Calculated properties

Sr2SnO4 [Cmce], (110) surface, 7.8 Å film | HSE06 | calculated minimum direct energy gap 4.031 eV [experiment: bulk Sr2SnO4 (Cmce): optical gap 4.6 eV (roughly, at an unstated temperature, by optical absorption)]
ScBr$_{3}$ [R-3, no. 148], 2D sheet, 2-layer stack | HSE06+D3 | CBM depth below vacuum 3.7 eV
NiY$_{2}$Ge [P2$_{1}$/m, no. 11], (010)-oriented surface, thickness t = 4.1 Å | r2SCAN | γ$_{surf}$ 1.3 J/m2
AuMg$_{2}$BaSi [I4mm, no. 107], substitutional In on the Au site, substitution level 1/5 | AM05 | DOS within ~0.4 eV of E$_{F}$ 0.403 states/eV per atom
Au$_{3}$MnTi$_{4}$ [P4/mmm, no. 123], neutral Ti-on-Au antisite defect (13-fold site), 32-atom supercell | PBEsol | average outward displacement of the defect's nearest neighbors -0.011 Å | largest atomic shift in the host crystal 0.105 Å
Cr3Ge [Pm-3n], Ga substituting for Ge, 25% Ga | HSEsol | DOS within ~0.4 eV of E$_{F}$ 0.516 states/eV per atom
KCsO$_{8}$Cl$_{2}$ [R-3m, no. 166] | SevenNet-l3i5 (machine-learned potential) | elastic constant C$_{44}$ 6.23 GPa | Hill-averaged Poisson ratio 0.350 | longitudinal acoustic velocity (polycrystalline average) 2.572 km s⁻¹ | transverse sound velocity v$_{t}$ of the polycrystalline aggregate 1.237 km s⁻¹ | Debye characteristic temperature from elastic data 156.1 K
Zr4Ru3Rh [Amm2] | PET-OMAD-S (machine-learned potential) (remark: doubtful: the cell is unstable against strain in DFT) | Voigt–Reuss–Hill shear modulus 39.46 GPa | Hill-averaged Young's modulus 110.1 GPa | Hill-averaged Poisson ratio 0.394 | longitudinal acoustic velocity (polycrystalline average) 4.937 km s⁻¹ | transverse sound velocity v$_{t}$ of the polycrystalline aggregate 2.062 km s⁻¹ | Debye characteristic temperature from elastic data 268.8 K
PtZrSe$_{2}$Te$_{2}$ [P3m1, no. 156], substitutional As on the Se site (next to 3 Zr), substitution level 1/8 | r²SCAN+D3(BJ) | ΔE$_{sub}$ 1.4 eV
FeTi$_{2}$Ta [Ama2, no. 40] | EAM (force field) (remark: doubtful: it relaxed to a cell whose proportions differ from the given one's by over 8%) | Voigt–Reuss–Hill shear modulus 44.62 GPa | Hill-averaged Young's modulus 121.4 GPa | highest phonon frequency at q = 0 for the cell used in the calculation 457.4 cm⁻¹ | alloy formation enthalpy from the Pm-3n parent compounds Ta$_{3}$Fe and Ti$_{3}$Fe 79.2 meV atom⁻¹ | Hill-averaged Poisson ratio 0.360 | longitudinal acoustic velocity (polycrystalline average) 4.918 km s⁻¹
corundum-type In$_{2}$O$_{3}$ [R-3c, no. 167], substitutional Fe on the In site, substitution level 1/16 | PBEsol (remark: doubtful) | calculated widest gap in the density of states around E$_{F}$ 0.768 eV [experiment: undoped In2O3 (corundum (α), R-3c): optical gap 3.7 eV]
Ca2Pt7GaSi3 [I-4m2] | r2SCAN | DOS within ~0.4 eV of E$_{F}$ 0.263 states/eV per atom
Sr2Au3Ag [Cm], neutral Ag vacancy, 24-atom cell | optPBE-vdW | DOS within ~0.4 eV of E$_{F}$ 0.324 states/eV per atom
CuRh$_{2}$ [P-3m1, no. 164], substitutional Zn on the Cu site, substitution level 1/9 | r²SCAN+rVV10 | ΔE$_{sub}$ -0.8 eV
Ni$_{2}$RhSc$_{3}$SiGe$_{2}$ [Amm2, no. 38] | r2SCAN | crystallographic density D$_{x}$ 6.303 g/cc | average nearest-neighbor distance ⟨d$_{NN}$⟩ 2.545 Å | cell parameter a 3.831 Å | lattice parameter b 11.12 Å | c 6.538 Å | mean bond length at the Ge site for 9-fold coordination 2.665 Å
Ru$_{2}$B$_{3}$ [P6$_{3}$/mmc, no. 194], substitutional Y on the Ru site, 25% Y substitution | HSE06 | DOS within ~0.4 eV of E$_{F}$ 0.167 states/eV per atom